Calculated properties

Formula  Space group  Case  Method  Remark  Calculated E_g (direct) [eV]  expt.
zinc-blende CdTe  F-43m  (110) surface, 11.7 Å film  PBE0@PBE  -  2.572  bulk CdTe (β, F-43m): band gap 1.44 eV (300 K)
LiMgN  Pnma  -  HSE06@PBE  -  3.513  LiMgN (alloy, Fm-3m): band gap 3.3 eV
wurtzite AlN  P63mc  (11-20) surface, 6.2 Å film  HSE06@PBE  -  4.088  bulk AlN (P63mc): band gap 6.1 eV (direct)
SnSe2  I-42d  (110) surface, 17.8 Å film  HSE06@PBE  -  2.001  bulk SnSe2 (CdI2 type, P-3m1): smallest direct gap 1.62 eV (single crystal, 300 K, forbidden direct transitions, optical absorption edge)
monoclinic GeSiN₂O  P2₁, no. 4  (001) slab, 14.4 Å film  DFT (LDA)  -  3.054  -
Al3PAs2  I-4m2  (100) surface, 5.9 Å film  DFT-PBEsol  -  0.502  -
rhombohedral LiAgCl₂  R3̄m, no. 166  (112̄0) slab, 5.6 Å film  PBE0@PBE  -  4.590  -
GeSb2SeTe3  R3m  sheet, 1 layer  DFT-HSE06  -  0.723  -
rhombohedral In₂GaAl₂P₅  R3m, no. 160  (112̄0) slab, 6.0 Å film  HSE06+D3(BJ)  -  1.346  -
Ge2N2O  Cmc21  (010) surface, 11.7 Å film  HSE06@PBE  -  2.883  -
rhombohedral GeBiSbTe₄  R3m, no. 160  atomically thin sheet, 1 layer  HSE06@PBE  -  0.903  bulk GeBiSbTe4 (trigonal, R-3m): band gap 0.2 eV
trigonal ordered ZnS₀.₅Se₀.₅  P3m1, no. 156  (112̄0) slab, 5.8 Å film  DFT-PBE  -  2.592  -
calcium telluride (CaTe)  -  film with its surfaces parallel to the (110) planes, about 9 Å thick, with Mg for the outermost Ca  DFT-PBEsol  -  0.916  -
2H-LiNbS₂  -  (112̄0) slab, 8.3 Å film  DFT-HSE06  -  0.681  -
trigonal Sc₂Ge₂S₅  P3̄m1, no. 164  atomically thin sheet, 1 layer  DFT-PBE  -  1.061  -
rutile SnO2  P42/mnm  (100) surface, 4.8 Å film  DFT-HSE06  -  3.319  SnO2 (P42/mnm): band gap 3.5 eV (n-type electrode)
chalcopyrite zinc germanium arsenide  -  (110) slab, 7.9 Å film  GLLB-SC  -  1.417  bulk ZnGeAs2 (I-42d): band gap 1.15 eV
clinocervantite (antimony tetroxide)  -  -  DFT-PBEsol  -  2.298  SbO2 (Pna21): band gap 3.26 eV (powder, UV-vis absorption at room temperature)
M-type lutetium tantalate  C2/c, no. 15  (010) slab, 16.3 Å film  HSE06@PBE  -  5.499  -
rhombohedral ordered PbS₀.₅Se₀.₅  R3̄m, no. 166  (112̄0) slab, 8.6 Å film  DFT-PBE  -  1.348  bulk PbS0.5Se0.5 (alloy, Fm-3m): band gap 0.33 eV (300 K)
GeSb2Te4  R3m  sheet, 2 layers  r2SCAN+rVV10  doubtful: the gap is so narrow that the bands may be crossed or inverted  0.096  -
monoclinic ordered Ge₀.₅Si₀.₅O₂  P2/c, no. 13  (001) slab, 9.3 Å film  DFT-PBEsol  -  3.407  -
tetragonal silicon disulfide  I4̄2d, no. 122  (110) slab, 9.7 Å film  DFT-PBEsol  -  2.396  -
trigonal ordered Cd₀.₅Zn₀.₅S  P3m1, no. 156  (112̄0) slab, 3.9 Å film  DFT-PBEsol  -  2.531  -